Simulation summary

PBEsol run on HfIn₂Al (I4̄m2, no. 119) finished: lowest optical phonon at the zone centre (negative if imaginary) = 71.91 cm⁻¹
rSCAN run on CaAl₂Bi₂ (R3̄m, no. 166) finished: volume = 30.5 Å³/atom
TM run on CaMgVI₆ (P312, no. 149), under biaxial strain of -1% in the (0001) plane finished: net magnetic moment = 0.33 μB/atom
PBEsol run on Ta₃PtB₄ (Pmmm, no. 47) finished: volume = 10.9 Å³/atom
DD-r²SCANH+SOC run on LuAlCl₆ (C2, no. 5) finished: calculated band gap = 8.14 eV
PBEsol run on Na2ThP2 (P-3m1) finished: static dielectric constant = 21.5
PBEsol run on GaB3PAs3 (Cm) finished: lowest optical phonon at the zone centre (negative if imaginary) = 67.86 cm⁻¹
PET-OMAD-S (machine-learned potential) run on SrGe₂Te₃ (P3̄m1, no. 164) (remark: without LO-TO splitting) finished: highest zone-center phonon frequency = 155 cm-1
SevenNet-l3i5 (machine-learned potential) run on TiV₄W (F4̄3m, no. 216), biaxially strained by +2% in the (001) plane, cell otherwise fixed finished: lowest optical phonon at the zone centre (negative if imaginary) = 84.83 cm⁻¹
TM run on AlB₃Sb₄ (R3m, no. 160) finished: calculated band gap = 0.00 eV
r²SCAN+D4 run on Al₂SSe₂ (I4₁md, no. 109) finished: mean electron effective mass = 0.40 m_e
r2SCAN run on Cd₂Mg₄S₃Se₃ (P3m1, no. 156) finished: density = 3.585 g/cm³, mean distance to the nearest neighbour = 2.515 Å, lattice constant a = 4.150 Å, lattice constant c = 20.35 Å, mean distance from the Mg site to its 4 nearest neighbours = 2.520 Å
HSE06 run on InGa₃NAs₃ (Cm, no. 8) finished: calculated band gap = 0.00 eV
PBEsol run on Mg₆CuZn (I4/mmm, no. 139) finished: phonon-limited resistivity at 300 K = 6.3 μΩ cm
MS0 run on HfAgZn (P-6m2) finished: volume = 17.0 Å³/atom
r2SCAN run on Hg₃ZnSeTe₃ (Pmm2, no. 25), biaxially strained by +2.4% in the (001) plane, cell otherwise fixed finished: mean distance to the nearest neighbour = 2.714 Å, shortest distance from Zn to its first shell of neighbours = 2.679 Å, longest distance from Zn to its first shell of neighbours = 2.727 Å
OFR2 run on MgBi₄O₈ (P1̄, no. 2) finished: hole mass (harmonic mean over directions) = 1.231 m_e
PET-MAD-S 1.6 (machine-learned potential) run on BC8 silicon, [111] axis strained uniaxially by -1.2% finished: volume = 18.2 Å³/atom; vs measured: unstrained Si (Ia-3): volume 18.26 Å³/atom (diffraction)
LDA (VWN) run on MgHfN₂ (R3̄m, no. 166) finished: calculated smallest direct gap = 2.208 eV
MACE-MPA-0 (machine-learned potential) run on ZrSi3CGe3 (R3m) finished: volume = 19.8 Å³/atom
PBEsol run on C15 ZrNi₂ finished: density of states within about 0.2 eV of the Fermi level = 1.049 states/eV per atom, shear modulus (Hill average) = 81.19 GPa, Young's modulus (Hill average) = 212.2 GPa, elastic constant C11 = 276.1 GPa, elastic constant C12 = 136.4 GPa, elastic constant C44 = 89.77 GPa
HSE06 run on ZrTi₅Sn₂ (I4/mmm, no. 139) finished: density of states within about 0.4 eV of the Fermi level = 0.905 states/eV per atom, shear modulus (Hill average) = 57.10 GPa, Young's modulus (Hill average) = 147.8 GPa, highest zone-centre vibration of the computed cell = 259.9 cm⁻¹, Poisson's ratio (Hill average) = 0.294, longitudinal speed of sound in a polycrystal = 5.556 km/s
HSE06 run on CrFe4Pt (F-43m) finished: bulk modulus = 147 GPa
r²SCAN+rVV10 run on Hf2TiSe6 (R-3) (remark: doubtful: it includes the strain energy of another functional's geometry) finished: formation energy = -1.46 eV/atom